First-principles data

compound  symmetry  theory  remark  result  experiment
PaLuAs$_2$  P4/nmm, no. 129  r2SCAN  -  atomic volume 23.5 A^3/atom  -
Pb$_2$CuO$_4$H$_4$Cl$_2$  P4mm, no. 99  constrained RPA (on PBEsol's bands without spin)  -  ratio of the intersite electron-transfer energy cost to the hopping-induced orbital broadening 5.63; U/W (cRPA, frontier d bands) 4.58; U_cRPA (frontier d bands) 3.7 eV  -
P$_4$S$_{12}$  P1, no. 1  r²SCAN+D4  -  atomic volume 30.0 A^3/atom  -
Fe(OH)2Cl·H2O  P1  r2SCAN  -  atomic volume 11.2 A^3/atom  -
full-Heusler MnNi$_2$Sb  -  r2SCAN  -  maximum local magnetic moment 3.86 μ_B; magnetization 0.92 T; absolute DOS spin polarization at E$_F$ 20 %  saturation moment per atom = 0.925 μB (low-temperature magnetization)
Sn$_5$Ge$_2$As$_2$Te$_{10}$  R$\bar{3}$m, no. 166  r²SCAN+rVV10  -  density ρ 6.44 g/cm³; cohesive energy per atom 3.11 eV atom⁻¹; Fermi-level density of states 0.05 per eV per atom  -
nickel trifluoride (NiF$_3$)  R$\bar{3}$, no. 148  r²SCAN+rVV10  -  theoretical E$_g$^dir 1.02 eV  -
RhFe$_2$Ba$_3$O$_9$  P6$_3$mc, no. 186  r²SCANh  -  formation enthalpy -2.12 eV atom⁻¹  -
NaFeO2  I-42d  a study of an altermagnet's splitting in HSE06 (with r²SCAN's k-mesh correction)  from a coarse k-mesh  HSE06-calculated average altermagnetic (AM) splitting of opposite-spin bands 0.026 eV  -
ZnMg$_2$P$_2$  P$\bar{3}$m1, no. 164  r2SCAN  -  formation enthalpy -0.62 eV atom⁻¹  -
Pt$_2$CsP  P4/nmm, no. 129  r2SCAN  -  atomic volume 26.0 A^3/atom  -
OsCuAl2  Cmme  r2SCAN  -  total magnetic moment per atom 0.00 μ_B/atom  -
orthorhombic yttrium orthoferrite  -  a study of an altermagnet's splitting in HSE06 (with r²SCAN's k-mesh correction)  from a coarse k-mesh  HSE06-calculated average altermagnetic (AM) splitting of opposite-spin bands 0.025 eV  -
LaBaO$_2$Br  I4$_1$/amd, no. 141  r²SCAN+D3  -  atomic volume 24.1 A^3/atom  -
Hg2HfI6  R-3  PBE  -  total magnetic moment per atom 0.00 μ_B/atom  -
Pd$_2$Ca$_5$N$_6$  I4/mmm, no. 139  PBE  -  maximum local magnetic moment 0.24 μ_B; magnetization 0.00 T; absolute DOS spin polarization at E$_F$ 0.0 %; E(lowest non-FM order) − E(FM) -1 meV per magnetic atom  -
spinel Sn$_2$GeN$_4$  -  r2SCAN  -  formation enthalpy 0.11 eV atom⁻¹  -
Pd$_2$B  I4$_1$/amd, no. 141  r2SCAN  -  total magnetic moment per atom 0.00 μ_B/atom  -
MgBa$_2$Sb$_2$  Ibam, no. 72  PBE  -  atomic volume 38.2 A^3/atom  -
Pb$_5$Rh$_3$Ba  P6/mmm, no. 191  r2SCAN  -  total magnetic moment per atom 0.00 μ_B/atom  -
AlEuCs$_2$O$_4$  I$\bar{4}$, no. 82  PBEsol with Hubbard-I f levels  -  theoretical band gap in the Hubbard-I approximation (zero or set by a 4f level) 3.2 eV  -
zirconium triselenide (ZrSe$_3$)  P2$_1$/m, no. 11  r²SCAN+D3  -  density ρ 5.68 g/cm³; ΔE vs. competing phases -64 meV atom⁻¹  -
VMnLa$_2$O$_6$  P2$_1$/c, no. 14  HSE06  -  theoretical E$_g$^dir 2.11 eV; density ρ 6.41 g/cm³  -
Ni$_8$Cs$_9$O$_{17}$  C2/m, no. 12  r2SCAN  the magnetic order is undecided  maximum local magnetic moment 0.92 μ_B; magnetization 0.02 T; E(lowest non-FM order) − E(FM) -1 meV per magnetic atom  -